DFT results

Sn2ZrSeTe5 in P3m1 by MACE-MPA-0 (machine-learned potential) (remark: doubtful: it includes the strain energy of another functional's geometry) => E_form -0.41 eV atom⁻¹
iron aluminum silicide Fe6AlSi in P-6m2 by PET-OMat-S (machine-learned potential) => E_form -0.21 eV atom⁻¹
MgIn2SeSTe2 in P1, P1 order with 50% unlike pairs by r2SCAN+SOC (remark: doubtful: it includes the strain energy of another functional's geometry) => E_form -0.77 eV atom⁻¹
intermetallic PuAl2 in Cmmm by MS1 => magnetic moment 0.00 μB per atom
intermetallic EuMg5 in C2/m by HSE06 => D(E) averaged from about 0.2 eV below to about 0.2 eV above EF 0.422 states/eV per atom, spin polarisation in the vicinity of the Fermi level 12.67 %, largest atomic spin magnetic moment 7.148 μB, total energy with respect to the P6/mmm structure 68.09 meV per atom
SbF5 in I4/m by r2SCAN+D3(BJ) => mean atomic volume 13.2 Å³/atom
Lu6PdIn2 in P-62m by PET-OMat-S (machine-learned potential) => bulk modulus B 56 GPa
tetragonal zircon BiVO4, +1.6% biaxial strain in the (100) plane by HSE06 => c lattice constant 6.522 Å, volumetric mass density 6.141 g/cm³, mean nearest-neighbour distance 1.817 Å, minimum distance from V to its nearest neighbors 1.706 Å, longest V–X distance (X = first-shell neighbor) 1.713 Å, εzz (z normal to the (100) plane) -1.086 %; vs measured: unstrained BiVO4 (dreyerite, I41/amd): density 6.25 g/cm³ (X-ray); unstrained BiVO4 (zircon, I41/amd): a = 7.3, c = 6.457 Å
C8H8N18O8 in P-1, -1% biaxial strain in the (001) plane by HSE06+D3 => mean atomic volume 10.3 Å³/atom; vs measured: unstrained C8H8N18O8 (P-1): volume 10.31 Å³/atom (85 K, diffraction)
lithium cadmium silicide Li2CdSi in Fm-3m by r2SCAN => bulk modulus B 45 GPa
lead manganese chloride PbMn2Cl6 in P-31m by PBEsol => me* 1.22 m₀
CeZnPO in R-3m by PBEsol => mean atomic volume 17.0 Å³/atom
LaPdCuZn in R3m, -0.5% biaxial strain in the (0001) plane by r2SCAN => calculated energy band gap 0.00 eV
CO2 in R-3c, at 0.5 GPa by rVV10 => mean atomic volume 13.4 Å³/atom; vs measured: CO2 (Pa-3) at ambient pressure: volume 14.82 Å³/atom (150 K, diffraction)
intermetallic WCo2Al3 in P4/mmm by PBEsol => bulk modulus B 196 GPa
CH4N2Se in P-421m, +1% biaxial strain in the (001) plane by rVV10 => calculated energy band gap 3.12 eV